DFT results

Within rev-vdW-DF2, cotunnite-type BaH2 is found to have an E_f of -0.59 eV atom⁻¹. Measurements on it find a formation enthalpy of -40.8 kcal/mol (298 K).
orthorhombic LaFeO3 in Pnma, orthorhombic was studied in r2SCAN, where its E_f equals -2.77 eV atom⁻¹. Experimentally, LaFeO3 (Pnma) has a formation enthalpy of -1374 kJ/mol, or -2.848 eV/atom (298 K).
Mg2Cu in Fddd was studied in PBE, where its E_f equals -0.12 eV atom⁻¹. When it is measured, the formation enthalpy is -28.8 kJ/mol (298 K).
CdI2-type MgI2 in P-3m1 was studied in r²SCAN+rVV10, corrected for spin-orbit coupling, where its E_f equals -1.20 eV atom⁻¹. In experiments on it, the formation enthalpy is -84.8 kcal/mol.
Within PBE, fcc YH2 is found to have an E_f of -0.71 eV atom⁻¹. Experiment gives YH2 (Fm-3m) a formation enthalpy of -54 kcal/mol, or -0.781 eV/atom (298.15 K).
Within PET-OMat (a learned potential that was trained on PBE), at its own relaxed structure and not DFT's, D022 VAl3 is found to have an E_f of -0.28 eV atom⁻¹. Measurements on it find a formation enthalpy of -111 kJ/mol (at 298 K, by calorimetry).
Within RPBE, isoferroplatinum (FePt3) is found to have an E_f of -0.24 eV atom⁻¹. Experiment gives FePt3 (Pm-3m) a formation enthalpy of -82.78 kJ/mol, or -0.2145 eV/atom (high-temperature direct synthesis calorimetry).
WOF4 in P-1, triclinic was studied in r²SCANh, where its E_f equals -2.77 eV atom⁻¹. In experiments on WOF4 (C2/m), the formation enthalpy is -2.4434 eV/atom (298 K).
Within BEEF-vdW, Dy4GaSbS9 in Aea2 is found to have an E_f of -1.59 eV atom⁻¹.
natisite-type Li2TiGeO5 was studied in r²SCANh, where its E_f equals -2.55 eV atom⁻¹.
Within LAK, K3Nb2AsSe11 in Cc is found to have an E_f of -0.84 eV atom⁻¹.
Within PBEsol, NbI5 in P-1, triclinic is found to have an E_f of -0.42 eV atom⁻¹. In experiments on NbI5 (phase not stated), the formation enthalpy is -0.4669 eV/atom (298 K).
dimorphite (As4S3) in Pnma, orthorhombic was studied in PBE+D3, where its E_f equals -0.07 eV atom⁻¹.
Within PBE, Cu2CoSnS4 in I-42m is found to have an E_f of -0.32 eV atom⁻¹.
thio-LISICON Li4GeS4 was studied in optB88-vdW, where its E_f equals -1.18 eV atom⁻¹.
B2 ZrIr was studied in HSE06, corrected for spin-orbit coupling, where its E_f equals -0.87 eV atom⁻¹.